## DyMg3 (Fm-3m)
r2SCAN+rVV10, with independent particles results
film's extinction coefficient k at 365 nm: 2.98
film's refractive index n at 365 nm: 1.66

## rhombohedral Lu₆WO₁₂ (R-3, No. 148)
Boltzmann equation in r2SCAN results
share of the lattice thermal conductivity that is tunnelling between modes at 300 K by the Boltzmann equation in r2SCAN: 11.67 %
ratio of the best direction's lattice thermal conductivity to the worst's at 300 K by the Boltzmann equation in r2SCAN: 1.28
lattice thermal conductivity in its worst direction at 300 K by the Boltzmann equation in r2SCAN: 3.68 W/(m K)
mean width of the phonons, as a share of their frequency, at 300 K by the Boltzmann equation in r2SCAN: 2.44 %
mean lattice thermal conductivity at 300 K by the Boltzmann equation in r2SCAN: 4.03 W/(m K)
mean lattice thermal conductivity in r2SCAN at 300 K in grains of 20 nm: 1.93 W/(m K)

## monoclinic AgAsO₄ (C2/c, No. 15)
r2SCAN+rVV10 results
magnetic moment: 0.0 μB per atom

## hexagonal Mn₂Sn₃O₈ (P6₃mc, No. 186)
r2SCAN+U results
bulk modulus: 129 GPa

## NbAs2 (C2/m)
r2SCAN results
computed band gap: 0.0 eV
lab value: band gap 0 eV (a metal, no gap)

## tetragonal ZrF₄ (P4₂/m, No. 84)
Boltzmann equation in r2SCAN results
share of the lattice thermal conductivity that is tunnelling between modes at 300 K by the Boltzmann equation in r2SCAN: 17.31 %
mean width of the phonons, as a share of their frequency, at 300 K by the Boltzmann equation in r2SCAN: 2.62 %
mean lattice thermal conductivity in r2SCAN at 300 K: 4.61 W/(m K)

## FeCo7 (Im-3m)
revTPSS results
magnetic moment: 1.9 μB per atom

## clinohedrite (CaZnSiO₄·H₂O)
r2SCAN with the gap of HSE06, with independent particles results
highest principal refractive index at 1550 nm: 1.66

## trigonal Na₂SrO₂ (P-3m1, No. 164)
r2SCAN results
lattice thermal conductivity in its best direction at 300 K by the Boltzmann equation in r2SCAN: 5.62 W/(m K)

## (103) tetragonal Hf₄PdAg surface (P4/mmm, No. 123)
r2SCAN results
work function: 4.0 eV

## CdMoO2(PO4) (P21/c), element: O, site: O3
the Bethe-Salpeter equation for an X-ray absorption spectrum (on r2SCAN's bands) results
remark: at one of O's 6 sites
cross-section at the first peak of the O K edge by the Bethe-Salpeter equation: 4.18 Mb

## monoclinic FeV₂O₆ (C2/m, No. 12)
derived from Berry phases for the Born charges (r2SCAN+U) results
largest principal Born charge of V: 6.38 e

## rhombohedral Ti₈O₁₃ (R-3, No. 148)
Boltzmann equation in r2SCAN results
share of the lattice thermal conductivity that is tunnelling between modes at 300 K by the Boltzmann equation in r2SCAN: 26.81 %
ratio of the best direction's lattice thermal conductivity to the worst's at 300 K by the Boltzmann equation in r2SCAN: 1.13
lattice thermal conductivity in its worst direction at 300 K by the Boltzmann equation in r2SCAN: 2.48 W/(m K)
mean width of the phonons, as a share of their frequency, at 300 K by the Boltzmann equation in r2SCAN: 4.46 %
mean lattice thermal conductivity at 300 K by the Boltzmann equation in r2SCAN: 2.59 W/(m K)

## triclinic KCrO₃F (P1, No. 1), element: O, site: O2
BSE on r2SCAN results
depth of the O K edge's first peak under the conduction band by the Bethe-Salpeter equation: 4.8 eV
linear dichroism of the O K edge: 6.71 Mb

## pyrochlore Lu₂Ti₂O₇
r2SCAN results
shear modulus: 112 GPa
Young's modulus: 284 GPa

## Th6N5 (C2/m), (021) surface
r2SCAN results
surface energy: 1.4 J/m²